CaCdVO4 [Cm, monoclinic] / PBEsol / largest spin moment on one atom 0.819 μB
Pd3Au3Cu3In2Sn [P-1, triclinic] / LDA / computed band gap 0.00 eV
monoclinic wolframite-type CuWO4, (010) biaxial strain, ε = +2% / HSE06 (remark: not the ground state; doubtful: two programs disagree under PBEsol) / lattice constant b 5.423 Å / lattice constant c 5.188 Å / mean distance to the nearest neighbour 1.857 Å / shortest distance from W to its first shell of neighbours 1.764 Å / longest distance from W to its first shell of neighbours 2.127 Å / strain normal to the (010) plane -1.518 %
Ni2AlSi [Fm-3m, cubic] / SevenNet-l3i5 (machine-learned potential) / volume 11.5 Å³/atom
CaMgSe2 [R-3m, rhombohedral] / PET-MAD-S 1.6 (machine-learned potential) (remark: without LO-TO splitting) / top optical phonon 294 cm-1
Si2SnGe [Cc, monoclinic], -2% strain applied along the [001] axis / LDA / energy relative to the unstrained cell 3.829 meV/atom / uniaxial stress, positive in tension -2.662 GPa
Rh2ZnAl [Fm-3m, cubic], -1% strain applied along the [001] axis / LDA / volume 12.8 Å³/atom
Ru2RhAl3 [Cmmm, orthorhombic], keeping the Ru2NiAl3 lattice / r2SCAN (remark: without LO-TO splitting) / top optical phonon 377 cm-1
MgAcGeBr [R-3m] / r²SCAN+D3(BJ) / volume 30.7 Å³/atom
Ta5Ru [Cmmm, orthorhombic], +1.5% strain applied along the [100] axis / r2SCAN / lowest optical phonon at the zone centre (negative if imaginary) 104.4 cm⁻¹
SrMg5P4 [P-3m1, trigonal] / PET-OMat-S+D3(BJ) (machine-learned potential) / volume 20.6 Å³/atom
cassiterite (SnO2) / PBEsol / volume 12.2 Å³/atom; vs lab value: volume = 11.92 Å³/atom (diffraction)